According to rev-vdW-DF2, Sn$_{2}$SeTe in Pmn2$_{1}$ has an energy of formation of -0.4 eV/atom.
According to r2SCAN meta-GGA, Nb$_{2}$CoNi$_{2}$Si$_{4}$ in P3m1 has an energy of formation of -0.2 eV/atom.
At the r2SCAN meta-GGA level, In$_{7}$AlSb$_{8}$ in Pmm2 shows an energy of formation of 0.0 eV/atom.
At the r2SCAN meta-GGA level, Sr$_{2}$Pd$_{4}$As$_{3}$ in I$\bar{4}$m2 shows an energy of formation of -0.9 eV/atom.
At the HSE06 hybrid DFT level, Sn$_{4}$CdS$_{4}$Te in I4/m (remark: doubtful: it includes the strain energy of another functional's geometry) shows an energy of formation of -0.3 eV/atom.
According to optB88-vdW, 1T-tantalum ditelluride in P$\bar{3}$m1 has an energy of formation of -0.3 eV/atom.
At the DFT (PBEsol) level, cerium copper boride (CeCu3B2) in P6/mmm, #191 shows an energy of formation of 0.1 eV/atom.
At the DFT (PBEsol) level, Ti3Ag3Ni2 in R-3m shows an energy of formation of 0.1 eV/atom.
At the r2SCAN meta-GGA level, PbCd$_{3}$SSe$_{3}$ in P3m1 shows an energy of formation of -0.7 eV/atom.
At the r2SCAN meta-GGA level, In$_{2}$MnZr$_{2}$S$_{6}$ in C2/m (remark: doubtful: it includes the strain energy of another functional's geometry) shows an energy of formation of -1.3 eV/atom.
According to HSE06 hybrid DFT, Al7As3Sb4 in R3m (remark: doubtful: it includes the strain energy of another functional's geometry) has an energy of formation of -0.4 eV/atom.
Experimentally, ZrTe2 (P-3m1) has a formation enthalpy of -1.016 eV/atom (powder, 298.15 K, fluorine combustion calorimetry). According to r2SCAN+D3(BJ), ZrTe2 in Pa-3 has an energy of formation of -0.8 eV/atom.
According to MS-B86bl, Pd$_{2}$NiGa in P4/mmm has an energy of formation of -0.4 eV/atom.
According to HSE06 hybrid DFT, LiNiC$_{2}$O$_{6}$ in R$\bar{3}$ has an energy of formation of -1.4 eV/atom.
As measured, MoCo3 (P63/mmc) has a formation enthalpy of -21.2 kJ/mol (298 K, solid-electrolyte emf data). According to DFT (PBEsol), MoCo$_{3}$ in I4/mmm has an energy of formation of 0.0 eV/atom.
According to r2SCAN meta-GGA, MoMnIrGe in F-43m (remark: doubtful) has an energy of formation of -0.3 eV/atom.